Calculated properties

| Crystal | Space group | System | Functional | Remark | Calculated band gap [eV] | expt. |
|---|---|---|---|---|---|---|
| SnZrGe4Si2O16 | Cm, No. 8 | - | PBE0@PBE | - | 4.8 | - |
| ScOs2 | P63/mmc | (10-10) surface, 13.4 Å film | DFT (r2SCAN) | - | 0.0 | bulk ScOs2 (P63/mmc): band gap = 0 eV (a metal, no gap) |
| FeCo | P-6m2, No. 187 | (11-20)-oriented surface, 7.4 Å slab | DFT (PBEsol) | doubtful | 0.0 | bulk FeCo (phase not stated): band gap = 0 eV (metallic, no gap) |
| AlBN2 | Cm, No. 8 | (010)-oriented surface, 4.0 Å slab | HSE06@PBE | - | 2.5 | - |
| Bi2InSbS2Te4 | Pm | sheet, 1 layer | vdW-DF-cx | - | 0.7 | - |
| Zn3Au7Cu2 | P-62m, No. 189 | - | DFT (PBEsol) | - | 0.0 | - |
| Pb5S4Se | R-3m, No. 166 | - | DFT (PBE) | - | 0.3 | - |
| 2H-SiGe | - | - | DFT (r2SCAN) | - | 0.7 | Si0.5Ge0.5 (alloy, amorphous): optical gap = 1.43 eV (film, hydrogenated a-Si,Ge:H, about 50 at.% Ge, magnetron sputtered, Tauc plot) |
| CsRbSnBr6 | F-43m | - | PBE+D3(BJ) | - | 1.3 | - |
| AuSn2 | I4/mmm | (001) surface, 12.9 Å film | DFT (PBEsol) | - | 0.0 | bulk AuSn2 (Pbca): band gap = 0 eV (a metal, no gap) |
| GeSiO4 | P2_1, No. 4 | (100)-oriented surface, 4.3 Å slab | LAK | - | 4.9 | - |
| PtNa2 | P6_3/mmc, No. 194 | (10-10)-oriented surface, 16.9 Å slab | rev-vdW-DF2 | - | 0.0 | - |
| zinc-blende SnC | F-43m, No. 216 | - | PBE+rVV10L | - | 0.6 | - |
| CrCS | Pmn2_1, No. 31 | (100)-oriented surface, 7.2 Å slab | DFT-LDA | doubtful: the cell's symmetry or starting geometry may have kept it from a lower structure | 0.0 | - |
| CrPbO4 | Cmmm, No. 65 | (010)-oriented surface, 6.7 Å slab | DFT (PBEsol) | - | 0.0 | bulk CrPbO4 (monazite, monoclinic P21/n, P21/c): band gap = 2.3 eV (optical absorption) |
| SnSi4C5 | Cm, No. 8 | - | rev-vdW-DF2 | - | 1.1 | - |
| Ge5STe4 | Cm | - | DFT-LDA | - | 0.4 | - |
| Bi2Pd2RbCs3As2 | Amm2, No. 38 | - | HSE06@PBE | - | 1.1 | - |
| SnHfS4 | Imma, No. 74 | - | rSCAN | - | 0.7 | - |
| NaCl-type TlBr | - | (001)-oriented surface, 10.2 Å slab | PBE+rVV10L | - | 2.5 | bulk TlBr (Pm-3m): band gap = 2.7 eV |
| CrB-type ScSi | Cmcm | (001) surface, 5.5 Å film | DFT (PBEsol) | - | 0.0 | bulk ScSi (Cmcm): band gap = 0 eV (metallic, no gap) |
| B1 ZnO | - | (110)-oriented surface, 10.7 Å slab | r2SCAN+D3(BJ) | - | 0.3 | bulk ZnO (P63mc): band gap = 3.4 eV (0 K) |
| Cd2MgS3 | Imm2, No. 44 | - | DFT (PBEsol) | - | 1.7 | - |
| Sn2SiGe3 | Cm, No. 8 | (010)-oriented surface, 6.4 Å film with H-terminated surfaces | DFT (PBEsol) | - | 1.1 | - |